Computed values

formula	symmetry	system	method	result	observed
rhombohedral GaBP2	R3m, No. 160	under biaxial strain of +1.5% in the (10-10) plane	r²SCAN	theoretical lowest direct band-gap energy E_dir 1.413 eV	-
ZrNb3C2P2	P3m1	on the lattice of TiNb3C2P2	PBEsol	theoretical energy band gap 0.00 eV	-
trigonal strontium lead sulfide (Sr2PbS3)	P-3m1, No. 164	-	WC	volume per atom 26.4 Å3/atom	-
monoclinic PdPt2TeS5	Cm, No. 8	-	HSE06+D3(BJ)	volume per atom 18.6 Å3/atom	-
Sr2AuZn	Amm2	-	PBEsol	E_form -0.47 eV atom⁻¹	-
Cu2InGaSe2S2	Fmm2	-	MS1	theoretical energy band gap 0.31 eV	Cu2InGaSe2S2 (alloy, I-42d): band gap 1.56 eV (nanostructure, 295 K, optical absorption)
monoclinic intermetallic Rh3Pt6Zn2Cd	C2/m, No. 12	-	MACE-MPA-0 (machine-learned potential)	E_form -0.24 eV atom⁻¹	-
tetragonal SrMo2Si2C	P4/mmm, No. 123	-	rev-vdW-DF2	D(E) averaged from about 0.4 eV below to about 0.4 eV above E_F 0.476 states/eV per atom	-
tetragonal niobium vanadium oxide (NbVO5)	P4/nmm, No. 129	-	rSCAN	theoretical lowest direct band-gap energy E_dir 2.138 eV	-
SrAg2GaSn	Imm2	-	PBEsol	lowest ω_opt(Γ) (< 0 if imaginary) 59.98 1/cm	-
Sb4S5	P21	-	optB86b-vdW	theoretical energy band gap 1.42 eV	-
tetragonal cesium potassium selenide (CsKSe)	P4_2/mmc, No. 131	at the lattice parameters of CsRbSe	r²SCAN	lowest ω_opt(Γ) (< 0 if imaginary) 41.55 1/cm	-